DFT results

DFT-LDA run on Al2 B1 N1 P2 in Cm, No. 8 finished: ΔHf = -0.71 eV per atom
r2SCAN+D3(BJ)-ATM run on Al1 Hf1 In1 Y1 in P4mm, No. 99 finished: V/N = 21.8 Å^3/atom
SevenNet-0 (machine-learned potential) run on silica in Pnma, No. 62 finished: V/N = 8.8 Å^3/atom [measured: SiO2 (P3121): volume = 12.56 Å³/atom (diffraction)]
SG4 run on Zr6GaSi in Pm-3 finished: ΔHf = -0.39 eV per atom
r2SCAN meta-GGA run on Ba1 I6 Rb2 Sn1 in R3, No. 146 finished: calculated density = 3.846 g/cm³, mean nearest-neighbour distance = 3.312 angstrom, lattice parameter a = 8.923 angstrom, c = 22.32 angstrom, average distance between Rb and its 6 nearest neighbours = 3.737 angstrom
r2SCAN+D3(BJ) run on Ba2 La1 O6 Ta1 in C2/m, No. 12, -3% biaxial strain in the (001) plane finished: lowest optical phonon frequency at Γ (imaginary shown as negative) = 97.37 cm-1, direction-averaged optical dielectric constant = 4.362, orientationally averaged refractive index in the long-wavelength limit = 2.089
DFT (PBEsol) run on Ga1 In2 O6 Y1 in P-6m2, No. 187 finished: conduction-band effective mass = 0.21 m₀
SevenNet-l3i5 (machine-learned potential) run on Hf2Zr3MoN6 in P-62m finished: elastic tensor component C44 = 116.1 GPa, Poisson's ratio (Hill) = 0.302, vL (polycrystal) = 6.671 km s⁻¹, polycrystalline transverse sound velocity = 3.553 km s⁻¹, Debye temperature from elastic constants = 519.0 K
OFR2 run on Ag1 Sn3 in R-3m, No. 166 finished: V/N = 25.1 Å^3/atom
r2SCAN+D3(BJ)-ATM run on Br4 Cs3 Fr1 in Cmmm, No. 65 finished: lowest optical phonon frequency at Γ (imaginary shown as negative) = 20.24 cm-1, direction-averaged optical dielectric constant = 2.494, orientationally averaged refractive index in the long-wavelength limit = 1.579
PET-OMat-S (machine-learned potential) run on As1 Bi1 Cs2 Li1 Na3 in Pm, No. 6 finished: bulk modulus B = 12 GPa
HSE06 hybrid DFT run on Ag1 Ca1 Y1 Zn1 in F-43m, No. 216 (remark: doubtful: it includes the strain energy of another functional's geometry) finished: ΔHf = -0.27 eV per atom
r2SCAN meta-GGA run on Au2 Ga1 Y3 in P4/mmm, No. 123, +1.5% uniaxial strain along [100] finished: c = 10.72 angstrom, calculated density = 8.757 g/cm³, mean nearest-neighbour distance = 3.094 angstrom, shortest Ga–neighbor distance in the first coordination shell = 3.103 angstrom, distance from gallium to the furthest atom in its first coordination sphere = 3.103 angstrom, average lateral strain = -0.513 %
r2SCAN meta-GGA run on Eu1 H1 O1 in R-3m, No. 166, -3% biaxial strain in the (0001) plane (remark: without LO-TO splitting) finished: highest Γ-point phonon frequency = 967 cm-1
MACE-MPA-0 (machine-learned potential) run on Lu1 S1 Sb1 in I4/mmm, No. 139 finished: bulk modulus B = 63 GPa
PET-OMat-S (machine-learned potential) run on Ag1 Sb1 Sn1 in Amm2, No. 38 (remark: doubtful: it relaxed to a cell whose proportions differ from the given one's by over 8%) finished: V/N = 24.9 Å^3/atom